Calculated properties

We ran HSE06 hybrid DFT on La4BiHO3Te (space group Pmm2) and found that its volume is 22.1 Å³/atom. When PbV4O12 (space group #60) is calculated with r2SCAN meta-GGA, the volume is 15.9 Å³/atom. When PtBP (space group #36) (spin-restricted) is calculated with HSE06 hybrid DFT, the volume is 12.8 Å³/atom. We ran r2SCAN meta-GGA on Ti5Pb3 (space group #63) and found that its volume is 20.0 Å³/atom. We ran r2SCANh on AcPSe3 (space group #11) and found that its volume is 26.5 Å³/atom. We ran HSE06 hybrid DFT on PdPtSe2 (space group #166) and found that its volume is 21.8 Å³/atom. We ran r2SCAN+U on FeV2O6 (space group C2/c) and found that its volume is 16.4 Å³/atom. When Y2CuP2 (space group P63/mmc) is calculated with r2SCAN meta-GGA, the volume is 19.4 Å³/atom. Experimentally, IrTe2 (C2) has a volume of 23.77 Å³/atom (100 K, diffraction). We ran vdW-DF-cx on iridium ditelluride (IrTe2) (space group #12) and found that its volume is 23.8 Å³/atom. We ran r2SCAN meta-GGA on SrAl2GeO6 (space group #14) and found that its volume is 11.5 Å³/atom. In the lab, LiGe (I41/a) shows a volume of 17.23 Å³/atom (293 K, diffraction). When LiGe (space group #141) is calculated with r2SCAN meta-GGA, the volume is 15.7 Å³/atom. When Cu4Se3S (space group P63/mmc) is calculated with r2SCAN+rVV10, the volume is 18.7 Å³/atom. We ran r2SCAN meta-GGA on YbFe3NiSb12 (space group #148) and found that its volume is 22.3 Å³/atom. We ran r2SCAN+U on Nb6V4O11 (space group #164) and found that its volume is 11.3 Å³/atom. We ran r2SCAN meta-GGA on W2RuB6 (space group #63) and found that its volume is 9.3 Å³/atom. When LiAl3B8 (space group P6/mmm) is calculated with r2SCAN meta-GGA, the volume is 8.6 Å³/atom. We ran r2SCAN meta-GGA on Cu5Te4 (space group P4mm) and found that its volume is 21.3 Å³/atom. When AgHgCd (space group #107) is calculated with r2SCAN+rVV10, the volume is 19.7 Å³/atom. In the lab, CaTiO3 (Pnma) shows a volume of 11.18 Å³/atom (298 K, diffraction). We ran r2SCAN meta-GGA on orthorhombic calcium titanium oxide and found that its volume is 11.1 Å³/atom. Measurements on K2ZrO3 (Pnma) find a volume of 18.20 Å³/atom (diffraction). We ran HSE06+D3 on potassium zirconate (K2ZrO3) (space group #62) and found that its volume is 17.1 Å³/atom. When Sc17Ti18N36 (space group I-4m2) is calculated with r2SCAN meta-GGA, the volume is 10.4 Å³/atom. We ran r2SCAN meta-GGA on TcSi (space group #187) and found that its volume is 14.0 Å³/atom. In experiments on SiP2 (Pa-3), the volume is 15.28 Å³/atom (diffraction). We ran r2SCAN meta-GGA on silicon diphosphide (SiP2) (space group #58) and found that its volume is 16.1 Å³/atom. When MoGaSi (space group #43) is calculated with r2SCAN meta-GGA, the volume is 14.3 Å³/atom. We ran r2SCAN meta-GGA on iron palladium (FePd) (space group #123) and found that its volume is 13.7 Å³/atom. We ran r2SCAN+rVV10 on Ga8Sn3Te17 (space group #6) and found that its volume is 32.2 Å³/atom. When Sc2NF2 (space group #164) is calculated with r2SCAN meta-GGA, the volume is 12.3 Å³/atom. When TiNb2C3 (space group #141) is calculated with r2SCAN meta-GGA, the volume is 10.9 Å³/atom. When CaSmBi2 (space group R-3m) is calculated with DFT (PBEsol), the volume is 32.5 Å³/atom. We ran r2SCAN meta-GGA on Ta2WRe (space group #123) and found that its volume is 16.4 Å³/atom. We ran r2SCAN meta-GGA on Lu2TlC (space group P63/mmc) and found that its volume is 21.0 Å³/atom. We ran r2SCAN meta-GGA on LiTiNbO5 (space group #87) and found that its volume is 12.3 Å³/atom.